According to DFT-PBEsol, monoclinic intermetallic HfTi2 in C2/m has a shortest distance between two atoms of 2.852 Å.

According to DFT-HSE06, the point defect Va_{P}^0 (next to 3 Ca and 6 Li) in trigonal LiCaP (lithium calcium phosphide) in P31m (supercell size: 27 atoms) (remark: doubtful: the run may have ended in a false, metastable or unconverged electronic or spin state) has a theoretical widest gap near the Fermi level of 1.168 eV, a net spin moment of the cell of 0.265 μB and a largest spin moment on one atom of 0.011 μB.

According to r²SCAN+rVV10, orthorhombic Ba2CoO4 (barium cobalt oxide) in Pnma (remark: not the ground state) has a theoretical widest gap near the Fermi level of 1.089 eV and a theoretical gap between filled and empty levels of 1.089 eV.

At the DFT-PBEsol level, the tetragonal TiBrCl(100) surface in P4/nmm (6.9 Å thick film) shows a largest spin moment on one atom of 2.161 μB.

According to vdW-DF-cx, the trigonal SrCd2PSb(11-20) surface in P3m1 (4.5 Å thick film) has an ionization potential of 4.3 eV.

At the optB88-vdW level, a sheet of alpha-tin monoselenide in Pnma (thickness of 2 layers) shows an ionization potential of 4.6 eV. Experiment gives SnSe (orthorhombic (GeS-type, Pnma)) an ionisation energy of 4.92 eV ((100) face, XPS secondary cut-off).

According to optB88-vdW, a (10-10)-oriented surface of hexagonal indium (In) in P63/mmc (5.7 Å thick film) (remark: doubtful: it includes the strain energy of another functional's geometry) has a surface energy of 0.4 J/m². Experimentally, In (I4/mmm) has a mean surface energy of 0.63 J/m² (generally measured just below melting point).

At the DFT-PBE level, La2BiGaBr3 in P4/mmm shows a volume of 35 Å³ per atom.

At the PBE+D3(BJ) level, a sheet of hexagonal NbSSe in P63mc (layer number N = 1) (remark: doubtful) shows a work function of 5.8 eV.

At the SevenNet-l3i5+D3(BJ) (machine-learned potential) level, a sheet of As2Se3 in P21/c (1 layer) shows a cleavage energy of 0.4 J/m².

At the DFT-PBE level, the point defect In_{Sc}^0 in trigonal intermetallic ScPtIn in P31m (supercell size: 27 atoms) shows a density of states within about 0.4 eV of the Fermi level of 0.520 states/eV per atom.

According to PET-MAD-S 1.6 (machine-learned potential), HfTiVN3 in P3m1 has a shear modulus (Hill average) of 144.1 GPa, a Young's modulus (Hill average) of 361.1 GPa, an elastic constant C11 of 416.4 GPa, an elastic constant C12 of 140.4 GPa, an elastic constant C13 of 166.7 GPa and an elastic constant C33 of 411.8 GPa.

According to DFT-r2SCAN, the 6H-zinc sulphide(10-10) surface in P63mc (10.8 Å thick film) has an ionization potential of 5.3 eV. Experimentally, ZnS (phase not stated) has an ionisation energy of 7.5 eV.

At the DFT-r2SCAN level, the point defect N_{O} (site 4 of 6) in rhombohedral Mg3GaAlO6 (magnesium gallium aluminum oxide) in R3m (1 of 24 replaced) shows a net spin moment of the cell of 1 μB and a largest spin moment on one atom of 0.585 μB.

According to DFT-PBEsol, a neutral Si-on-Ge antisite in Y2GeSiO7 in Cm (55-atom cell) has a mean outward shift of the defect site's first shell of neighbours of -0.104 Å and a largest shift of a host atom of 0.131 Å.

At the DFT-r2SCAN level, orthorhombic Fe3CoB2 (iron cobalt boride) in Fmm2 (remark: doubtful: it includes the strain energy of another functional's geometry) shows a formation energy of -0.2 eV per atom.

According to DFT-PBE, the point defect Bi_{Ga}^0 (site 2 of 2) in trigonal intermetallic Ga2AlBi3 in P3m1 (supercell size: 24 atoms) has a density of states within about 0.4 eV of the Fermi level of 0.182 states/eV per atom.

According to DFT-PBE, the trigonal intermetallic Cu2Al3(10-10) surface in P-3m1 (3.6 Å thick film) (remark: doubtful: the k-mesh, or the interpolation on it, may be too coarse) has a density of states within about 0.2 eV of the Fermi level of 0.569 states/eV per atom.

At the DFT-PBE level, the point defect Si_{N} (next to 1 Ge and 3 Zn) in rhombohedral zinc germanium nitride (ZnGeN2) in R3m (at a (0001) biaxial strain of -0.8% (ordered structure's axes), site fraction 1/14) shows a net spin moment of the cell of 1.081 μB and a largest spin moment on one atom of 0.195 μB.

At the PET-OMAD-S (machine-learned potential) level, the hexagonal intermetallic CuBi(11-20) surface in P63/mmc (4.3 Å thick film) shows a surface energy of 0.6 J/m².

According to PET-OMAD-S (machine-learned potential), the point defect Va_{Te}^0 (next to 3 Ge and 3 Sc) in trigonal Ge2Sc2Te5 in P-3m1 (36-site supercell, all Δμ = 0 relative to the elemental phases) (remark: doubtful: it includes the strain energy of another functional's geometry) has a formation energy of 2.3 eV.

At the DFT (LDA) level, the tetragonal Zr2CN(110) surface in P4/mmm (6.9 Å thick film) shows a work function of 3.2 eV.

According to DFT-PBEsol, a (100) film of titanium disilicide (TiSi2) (roughly 7 Å in thickness, outermost Ti sites occupied by Hf) has a mean distance to the nearest neighbour of 2.485 Å, a height between the outermost atoms of 6.103 Å and a distance from a replaced site to the nearest atom of the rest of the film of 2.582 Å.

According to DFT-PBEsol, the point defect P_{O} in body-centered tetragonal zinc(II) oxide (1 of 16 replaced) has a net spin moment of the cell of 1 μB and a largest spin moment on one atom of 0.220 μB.